Be₂TeSe [P4̄m2] | PET-OMAD-S (machine-learned potential) | speed of sound (shear waves, polycrystal) 2.976 km/s | Debye temperature from elastic constants 365.3 K
Sc₂Ge [P6₃/mmc] | PET-OMAD-S (machine-learned potential) | ΔEf -0.68 eV per atom
NaMgAs [P4/nmm], -2% biaxial strain in the (001) plane | TASK | calculated energy band gap 2.90 eV
HfTaC₂ [P3̄m1] | PBEsol | D(E) averaged from about 0.2 eV below to about 0.2 eV above EF 0.290 states/eV per atom | avg. Fermi velocity vF 6.077 10⁵ m/s | shear modulus (VRH average) 166.8 GPa | VRH Young's modulus 414.0 GPa | elastic stiffness constant C11 499.8 GPa | elastic stiffness constant C12 129.6 GPa; vs lab value: HfTaC2 (alloy, Fm-3m): Young's modulus 559.3 GPa
TaW3 [Cmmm] | PBEsol | ΔEf -0.06 eV per atom
AuCu3-type YPt₃ | rev-vdW-DF2 | softest optical mode frequency at q = 0 (negative if unstable) 118.6 cm^-1
Ba₂CuO₂I [R3̄m] | PBEsol | calculated energy band gap 2.15 eV
MoW2 [P-3m1], on the lattice of TiW2 | LDA | D(E) averaged from about 0.2 eV below to about 0.2 eV above EF 0.510 states/eV per atom | avg. Fermi velocity vF 7.823 10⁵ m/s
YPtAs [F4̄3m] | PET-OMAD-S (machine-learned potential) | softest optical mode frequency at q = 0 (negative if unstable) 120.4 cm^-1
fluorite-type BaCl₂, at 6 GPa | LDA | calculated Eg^dir 5.324 eV
TiMoC [I-4m2] | PET-MAD-S 1.6 (machine-learned potential) | bulk modulus 193 GPa
α-cristobalite SiO₂, at 1.5 GPa | PET-OMAD-S (machine-learned potential) | shear modulus (VRH average) 36.13 GPa | VRH Young's modulus 65.18 GPa | elastic stiffness constant C11 55.53 GPa | elastic stiffness constant C12 10.85 GPa | elastic stiffness constant C13 -2.12 GPa | elastic stiffness constant C33 43.18 GPa; vs lab value: SiO2 (P41212) at ambient pressure: C12 3.8 GPa (single crystal, Brillouin scattering), C13 -4.4 GPa (single crystal, Brillouin scattering); SiO2 (P43212) at ambient pressure: C11 59.4 GPa (Brillouin scattering), C33 42.4 GPa (Brillouin scattering); SiO2 (low cristobalite, P41212) at ambient pressure: shear modulus 39.1 GPa; SiO2 (α-cristobalite, P41212): Young's modulus 65.17 GPa (298 K, isotropic aggregate average from single-crystal elastic constants)
GaAl2PSb2 [P3m1] | PET-OMAD-S (machine-learned potential) (remark: without LO-TO splitting) | highest optical phonon frequency at Γ 405 cm^-1
WSiAs [P4/nmm] | PBEsol | ΔEf -0.15 eV per atom
hcp Mg [P6₃/mmc] | r2SCAN | D(E) averaged from about 0.2 eV below to about 0.2 eV above EF 0.388 states/eV per atom | shear modulus (VRH average) 22.99 GPa | VRH Young's modulus 57.80 GPa | elastic stiffness constant C11 70.93 GPa | elastic stiffness constant C12 27.24 GPa | elastic stiffness constant C13 21.05 GPa; vs lab value: shear modulus 16.7 GPa (hcp, single crystal, minimum over crystal directions), Young's modulus 44.8 GPa (cast), C11 59.43 GPa (single crystal, 298 K, adiabatic, ultrasonic pulse), C12 24.9 GPa (single crystal), C13 21.7 GPa
antifluorite K₂Te, at 4.5 GPa | PBE+D4 | calculated energy band gap 2.65 eV